Computed values

According to GFN1-xTB (tight binding), AgCuBr2 (R3m) has a calculated band gap of 2.13 eV.

According to WC, BaPbTi2O6 (P4/mmm, no. 123) has a calculated band gap of 1.84 eV.

According to r²SCAN, YLuSi2O7 (C2/m) has a calculated band gap of 5.34 eV.

Measurements on unstrained Al2O3 (θ, C2/m) find a band gap of 7.4 eV. According to HSE06@PBE, θ-alumina (+3% shear strain between [010] and [100]) has a calculated band gap of 6.65 eV.

At the HSE06+D3(BJ) level, GST124 (I-4m2, no. 119) (at 4 GPa) shows a calculated band gap of 0.00 eV.

At the GGA-PBE level, rhombohedral BiAlO3 (R3c) shows a calculated band gap of 2.71 eV.

According to r²SCAN, Tl3Br2I (P-6m2) has a calculated band gap of 2.06 eV.

At the GGA-PBE level, CaZnSeTe (R3m, no. 160) (at 6 GPa) shows a calculated band gap of 0.84 eV.

According to GGA-PBEsol, TaNb2CN2 (P3m1, no. 156) (+1.5% biaxial strain in the (0001) plane) has a calculated band gap of 0.00 eV.

At the HSE level, cubic perovskite CsCaF3 (Pm-3m) shows a calculated band gap of 9.22 eV.

In experiments on Ga3AlN4 (alloy, P63mc), the band gap is 3.95 eV (film, 106 nm, 300 K, spectroscopic ellipsometry). At the GGA-PBE level, Ga3AlN4 (Cm, no. 8) (+2% biaxial strain in the (100) plane) shows a calculated band gap of 1.96 eV.

As measured, unstrained Ga (Cmce) has a band gap of 0 eV (a metal, no gap). According to LDA, gallium-II (I-43d, no. 220) (-3% uniaxial strain along [110]) has a calculated band gap of 0.00 eV.

According to revPBE, a nanosheet of chromium(III) oxychloride (+2.4% biaxial strain in its plane) has a calculated band gap of 0.98 eV.

At the GFN1-xTB (tight binding) level, Nb2WMoS8 (Cm) (-1.2% biaxial strain in the (100) plane) shows a calculated band gap of 0.00 eV.

At the HSE03 level, HfPtS4 (P2/m, no. 10) shows a calculated band gap of 1.19 eV.

At the HSE06@PBE level, InGaS2 (R3m, no. 160) (+2% biaxial strain in the (0001) plane) shows a calculated band gap of 1.14 eV.